{"formula": "ZrSn3Se8", "sg": "P2/m", "case": "sheet, 2 layers", "xc": "rVV10", "CBM depth below vacuum [eV]": 5.98}
{"formula": "CsHf2KTe4", "sg": "Pm", "xc": "r2SCAN meta-GGA", "volume per atom [Å3/atom]": 32.9}
{"formula": "cubic boron arsenide", "sg": "F-43m", "case": "B-site Pt (Pt_B), 1/27 substitution", "xc": "HSE12s", "calculated maximum bandgap in the neighbourhood of the Fermi energy [eV]": 0.234, "calculated gap between the highest occupied and lowest unoccupied levels [eV]": 0.000, "measured": "undoped BAs (cubic (zinc blende), F-43m): band gap = 1.82 eV (single crystal, 300 K, UV-visible absorption)"}
{"formula": "LaVO4", "sg": "P21/c", "xc": "OFR2", "remark": "doubtful: it includes the strain energy of another functional's geometry", "formation energy from the elements [eV atom⁻¹]": -3.15}
{"formula": "AlGaSe8W2", "sg": "Cm", "xc": "SG4", "mixing energy relative to WAlSe4 and WGaSe4 in the C2/m structure [meV atom⁻¹]": 1.145}
{"formula": "Cd5Mg3S6Se2", "sg": "Cm", "xc": "r2SCAN meta-GGA", "unit cell dimension a [Å]": 27.91, "b lattice parameter [Å]": 4.159, "length of lattice vector c [Å]": 7.185}
{"formula": "STe", "sg": "P2_12_12_1", "case": "neutral S-on-Te antisite (S_Te) (site 2 of 2), S-rich limit, 32-atom supercell", "xc": "r2SCAN+rVV10", "remark": "doubtful: it includes the strain energy of another functional's geometry", "formation energy E_f [eV]": -0.09}
{"formula": "PtTa", "sg": "Pmma", "xc": "EAM (force field)", "volume per atom [Å3/atom]": 16.7}